First-principles data

compound, symmetry, system, method, remark, result, lab value
LaSc2Ga3, P4/mmm, -1.6% (001) biaxial strain, DFT (r2SCAN), -, "density of states within about 0.2 eV of the Fermi level 0.449 states/eV per atom; energy relative to the unstrained cell 3.625 meV/atom; mean in-plane stress, positive in tension -1.706 GPa", -
Ba4MgSn, P4/mmm, -, hybrid DFT (HSE06), -, density of states within about 0.2 eV of the Fermi level 0.573 states/eV per atom, -
Fr2RhF5, P4/mmm, -2% (001) biaxial strain, DFT-PBEsol, -, "density of states within about 0.2 eV of the Fermi level 0.800 states/eV per atom; spin polarisation near the Fermi level -24.43 %; largest spin moment on one atom 0.140 μB; energy relative to the unstrained cell 2.194 meV/atom; mean in-plane stress, positive in tension -0.792 GPa", -
Pb2NH, P-3m1, -, WC+SOC, -, density of states within about 0.2 eV of the Fermi level 0.294 states/eV per atom; mean Fermi velocity 5.868 10⁵ m/s, -
NbRuPdCu, Pmmm, -, SCAN, -, density of states within about 0.2 eV of the Fermi level 0.236 states/eV per atom; mean Fermi velocity 4.797 10⁵ m/s, -
TaRhCoZn, I-4m2, -, optB86b-vdW, -, density of states within about 0.2 eV of the Fermi level 0.376 states/eV per atom; mean Fermi velocity 5.115 10⁵ m/s, -
FeCo4Al3, P4/mmm, at the lattice parameters of FeCo4Ga3, DFT (r2SCAN), -, density of states within about 0.2 eV of the Fermi level 0.246 states/eV per atom; spin polarisation near the Fermi level 39.91 %; largest spin moment on one atom 3.060 μB, -
2H-vanadium disulfide, P63/mmc, -, DFT-PBEsol, -, density of states within about 0.2 eV of the Fermi level 0.579 states/eV per atom; spin polarisation near the Fermi level -31.44 %; largest spin moment on one atom 0.643 μB, -
Fe2Pd3Au, P4/mmm, -, DFT (LDA), -, density of states within about 0.2 eV of the Fermi level 0.673 states/eV per atom; spin polarisation near the Fermi level -50.84 %; largest spin moment on one atom 2.773 μB, -
La2CoSn, R3m, -0.8% (11-20) biaxial strain, DFT (r2SCAN), -, "density of states within about 0.2 eV of the Fermi level 0.889 states/eV per atom; mean Fermi velocity 2.375 10⁵ m/s; energy relative to the unstrained cell 0.475 meV/atom; mean in-plane stress, positive in tension -0.427 GPa", -
molybdenum mononitride, P63/mmc, uniaxial strain ∥ [0001]: +0.5%, hybrid DFT (HSE06), -, "density of states within about 0.2 eV of the Fermi level 0.276 states/eV per atom; energy relative to the unstrained cell 0.501 meV/atom; uniaxial stress, positive in tension 3.575 GPa", -
Ti4O, Pm-3m, -, r2SCAN+SOC, -, density of states within about 0.2 eV of the Fermi level 0.718 states/eV per atom, -
Ti2AlC, R-3m, -, WC, -, density of states within about 0.2 eV of the Fermi level 0.381 states/eV per atom; mean Fermi velocity 3.879 10⁵ m/s, -
Ga3AlN3Sb, Cm, -, DFT-PBEsol, -, density of states within about 0.2 eV of the Fermi level 0.051 states/eV per atom; shear modulus (Hill average) 63.13 GPa; Young's modulus (Hill average) 162.1 GPa; Poisson's ratio (Hill average) 0.283; longitudinal speed of sound in a polycrystal 6.028 km/s; transverse speed of sound in a polycrystal 3.313 km/s, -
Nb2Pd, I4/mcm, -, DFT (r2SCAN), "doubtful: the average over energy may be far from the value at the Fermi level itself, and can even change the other way", density of states within about 0.2 eV of the Fermi level 1.037 states/eV per atom, -
Hf3TaC2N2, P4/mmm, on the lattice of Hf3ZrC2N2, r2SCAN+SOC, -, density of states within about 0.2 eV of the Fermi level 0.287 states/eV per atom, -
epsilon-Au3In, -, +0.75% (001) biaxial strain, DFT (r2SCAN), -, "density of states within about 0.2 eV of the Fermi level 0.301 states/eV per atom; mean in-plane stress, positive in tension 0.948 GPa", -
Li5AgCu4, Cmmm, -2.25% uniaxial strain along [100], HSE12, -, "density of states within about 0.2 eV of the Fermi level 0.243 states/eV per atom; uniaxial stress, positive in tension -1.622 GPa", -
VTa5Pt2, P-4m2, -, PBEsol+SOC, -, "density of states within about 0.2 eV of the Fermi level 1.128 states/eV per atom; largest spin moment on one atom 0.451 μB; largest orbital moment on one atom, in size 0.019 μB", -
Zr2SiSb3, P-4m2, -, r2SCAN-L, -, density of states within about 0.2 eV of the Fermi level 0.309 states/eV per atom, -
FrLiCuPo2, I-4m2, -, r2SCAN+D3(BJ)-ATM+SOC, -, density of states within about 0.2 eV of the Fermi level 0.428 states/eV per atom, -
L12 Fe3Ga, Pm-3m, under +1.5% shear between [001] and [110], rMS-RPBEl, -, density of states within about 0.2 eV of the Fermi level 0.413 states/eV per atom; mean Fermi velocity 3.174 10⁵ m/s; spin polarisation near the Fermi level -57.40 %; largest spin moment on one atom 2.431 μB; energy relative to the unstrained cell 1.174 meV/atom; shear stress 2.087 GPa, unstrained Fe3Ga (Fm-3m): ordered moment 1.7 μB (for Fe)
Cu3Te2, P4mm, at the lattice parameters of Ag3Te2, optB88-vdW, "doubtful: a control may not isolate what it is meant to, or may not be quite as described", density of states within about 0.2 eV of the Fermi level 0.531 states/eV per atom, -
MgTiAu2, P63/mmc, -, DFT-PBEsol, -, density of states within about 0.2 eV of the Fermi level 0.568 states/eV per atom; shear modulus (Hill average) 44.04 GPa; Young's modulus (Hill average) 118.3 GPa; elastic constant C11 203.5 GPa; elastic constant C12 76.87 GPa; elastic constant C13 73.72 GPa, -